When TeSeO4 (space group P21) is calculated with HSE06+D3, the E_form is -0.81 eV per atom. We ran r2SCAN on RbSeO2F (space group P21/m) and found that its E_form is -1.65 eV per atom. When NaAg3O2 (space group Ibam) is calculated with HSE06, the E_form is -0.44 eV per atom. We ran r2SCAN+D4 on CICl4 (space group I4/mmm) and found that its E_form is -0.18 eV per atom. When Na3Ca2TaO6 (space group Fddd) is calculated with r2SCAN, the E_form is -2.77 eV per atom. We ran PBEsol on LuMgPdIn4 (space group P4/mmm) and found that its E_form is -0.42 eV per atom. When SrIrH7 (space group P21212) is calculated with r2SCAN+rVV10, the E_form is -0.45 eV per atom. When Tl3In2F7 (space group Amm2) is calculated with r2SCAN, the E_form is -2.25 eV per atom. We ran r2SCAN on NaZrMnH6 (space group P4/nmm) and found that its E_form is -0.39 eV per atom. When SnGe2O6 (space group P312) is calculated with HSE06, the E_form is -1.47 eV per atom. We ran r2SCAN on RbNaNb2O6 (space group P4mm) and found that its E_form is -2.71 eV per atom. As measured, LiCaN (Pnma) has a formation enthalpy of -217 kJ/mol, or -0.749 eV/atom (powder, high-temperature oxide melt drop solution calorimetry). When LiCaN (space group Pnma) is calculated with HSE06, the E_form is -0.63 eV per atom.